Simulation summary

Task: estimate the r²SCAN result for Ca4Gd3At17 (space group Cm).
Answer: ρ<sub>calc</sub> 5.76 g/cm³ and E<sub>hull</sub> (compound itself excluded from the hull) 53 meV per atom

Task: estimate the PBE result for SrPd<sub>2</sub>Be<sub>2</sub> (space group Fddd, #70).
Answer: formation energy from the elements -0.45 eV per atom

Q: What does r2SCAN+rVV10 give for ReCl<sub>5</sub> (space group C222<sub>1</sub>, #20)?
A: The atomic volume is 23.7 A^3/atom.

Task: estimate the r²SCAN result for Rh2BiSb (space group P21/m) (no spin).
Answer: formation energy from the elements -0.37 eV per atom

Task: estimate the r2SCAN+rVV10 result for Cs<sub>2</sub>CaTa<sub>2</sub>O<sub>7</sub> (space group I4/mmm, #139).
Answer: bulk elastic modulus 85 GPa

Q: What does HSEsol give for Cs<sub>4</sub>RbBr<sub>5</sub> (space group R-3m, #166)?
A: The formation energy from the elements is -1.92 eV per atom.

Q: What does HSE06 give for Zr<sub>2</sub>TiS<sub>6</sub> (space group P-31m, #162)?
A: The calculated smallest valence-to-conduction band separation at the same k-point is 1.89 eV.

Task: estimate the r2SCAN+rVV10 result for KAu<sub>3</sub>Te<sub>2</sub> (space group P-3m1, #164).
Answer: ρ<sub>calc</sub> 7.86 g/cm³, E<sub>hull</sub> (compound itself excluded from the hull) 75 meV per atom and cohesive energy (E<sub>coh</sub>) 3.21 eV per atom

Q: What does r²SCAN give for GeP (space group C2/m, #12)?
A: The atomic volume is 26.7 A^3/atom.

Task: estimate the r²SCAN result for KRh<sub>2</sub>P<sub>2</sub> (space group I4/mmm, #139).
Answer: formation energy from the elements -0.85 eV per atom

Q: What does HSE06 give for Li<sub>7</sub>MgN<sub>3</sub> (space group R-3m, #166)?
A: The calculated VBM–CBM gap is 2.64 eV.

Q: What does r2SCAN+U give for Cs<sub>5</sub>Co<sub>2</sub>O<sub>7</sub> (space group P-1, #2)?
A: The ρ<sub>calc</sub> is 4.57 g/cm³ and the E<sub>hull</sub> (compound itself excluded from the hull) is 52 meV per atom.

Q: What does r2SCAN+rVV10 give for Ag<sub>2</sub>SnTe<sub>2</sub> (space group P-3m1, #164)?
A: The E<sub>hull</sub> (compound itself excluded from the hull) is 35 meV per atom.

Task: estimate the r²SCAN result for Ba<sub>3</sub>EuO<sub>3</sub>Cl<sub>3</sub> (space group R3, #146).
Answer: calculated smallest valence-to-conduction band separation at the same k-point 0.62 eV

Task: estimate the r²SCAN result for ZrN (space group P63/mmc).
Answer: atomic volume 12.1 A^3/atom
Measurements on ZrN (Fm-3m) find a volume of 11.99 Å³/atom (diffraction).

Task: estimate the r²SCAN result for Ge (space group Im-3m).
Answer: magnetic moment 0.00 Bohr magnetons per atom